Calculated properties

Formula; Space group; Case; Functional; Remark; Result; experimental value
InTe; -; sheet; DFT-PBE; -; E_vac − E_VBM 5.06 eV; -
Mn2Sb2Yb; P-3m1; (0001)-plane biaxial strain: -2%; r2SCAN+rVV10; "4f levels left out; 4f moments left out"; calculated Eg (direct) 0.996 eV; -
CoCuTi; Imma; -; EAM (force field); -; "polycrystalline shear modulus in the Voigt-Reuss-Hill approximation 61.78 GPa; polycrystalline Young's modulus (Hill) 161.8 GPa; Poisson's ratio (Voigt–Reuss–Hill average) 0.309; vL (polycrystal) 5.622 km s⁻¹; polycrystalline transverse sound velocity 2.953 km s⁻¹; elastic-constant Debye temperature TD 414.9 K"; -
LiNbO3; Cmcm; -; DFT-PBE; -; V/N 14.3 Å^3/atom; LiNbO3 (R3c): volume 10.62 Å³/atom (293 K, diffraction)
Cs2SnBr6; Fm-3m; on the lattice of Cs2SnI6; DFT-PBE; -; "elastic constant C11 4.06 GPa; elastic constant C12 0.31 GPa; elastic constant C44 -0.58 GPa"; -
P; -; sheet, +0.8% equibiaxial in-plane strain; vdW-DF-C09; -; E_vac − E_VBM 5.03 eV; -
LaTaO4; P-4m2; -; SevenNet-l3i5 (machine-learned potential); -; lowest Γ-point phonon frequency excluding acoustic modes (imaginary reported as negative) -194.5 cm⁻¹; -
NiSi2Ti; P4/mmm; -; WC; -; "average DOS within approximately ±0.2 eV of the Fermi level 0.492 states/eV per atom; mean Fermi speed 4.167 10⁵ m/s"; -
O2Ti; P2_1/c; at the lattice parameters of HfO2; DFT-PBE; -; reciprocal of the direction-averaged inverse hole effective mass 1.911 m0; unstrained O2Ti (anatase, I41/amd): hole mass 0.8 m_e
simple cubic Sn; -; -; DFT-PBE; -; mean Fermi speed 13.11 10⁵ m/s; -
AgGa4; Ccce; -; DFT (r2SCAN); -; average DOS within approximately ±0.4 eV of the Fermi level 0.328 states/eV per atom; -
ordered Sc0.5Al0.5N; R-3m; -; PW91; -; reciprocal of the direction-averaged inverse hole effective mass 0.495 m0; -
FeHfO6Sr2; Fm-3m; (001)-plane biaxial strain: +0.8%; DFT-PBEsol; -; "average DOS within approximately ±0.2 eV of the Fermi level 0.375 states/eV per atom; DOS spin polarization near EF -100 %; largest single-site spin moment (m_max) 1.660 μ_B"; -
As2K2S6Sn; P-3; -; SevenNet-0 (machine-learned potential); doubtful; V/N 27.4 Å^3/atom; volume 25.59 Å³/atom (293 K, diffraction)
Li2La2Si3O10; I4/mmm; -; MACE-MPA-0 (machine-learned potential); -; lowest Γ-point phonon frequency excluding acoustic modes (imaginary reported as negative) -217.5 cm⁻¹; -
SiIn; I-4m2; -; DFT-PBE; -; "average DOS within approximately ±0.2 eV of the Fermi level 0.474 states/eV per atom; mean Fermi speed 10.31 10⁵ m/s"; -
Te; P3_121; -; r2SCAN+D4; -; V/N 34.6 Å^3/atom; volume 33.99 Å³/atom (diffraction)
hcp Ti; -; +2.4% (0001) biaxial strain, out-of-plane dimension fixed; MEAM (force field); -; lowest Γ-point phonon frequency excluding acoustic modes (imaginary reported as negative) 169.5 cm⁻¹; -
TaC; P63/mmc; -; PW91; -; average DOS within approximately ±0.2 eV of the Fermi level 0.439 states/eV per atom; -
Bi3Ga2In; I-4m2; (001)-plane biaxial strain: +2%; PET-OMAD-S (machine-learned potential); -; V/N 34.2 Å^3/atom; -
ordered Sr0.5Ca0.5O; R-3m; -1.2% axial strain in the [0001] direction; MACE-MPA-0 (machine-learned potential); -; V/N 15.7 Å^3/atom; -
Cl6CsGe2K; P4/mmm; 3 GPa; MACE-MPA-0 (machine-learned potential); -; V/N 27.3 Å^3/atom; -
hcp Ir; P6_3/mmc; 15 GPa; GFN1-xTB (tight binding); without LO-TO splitting; highest Γ-point phonon frequency 135 cm⁻¹; -
MnSiCO; Cm; -0.75% biaxial strain in the (001) plane; MACE-MPA-0 (machine-learned potential); -; V/N 11.8 Å^3/atom; -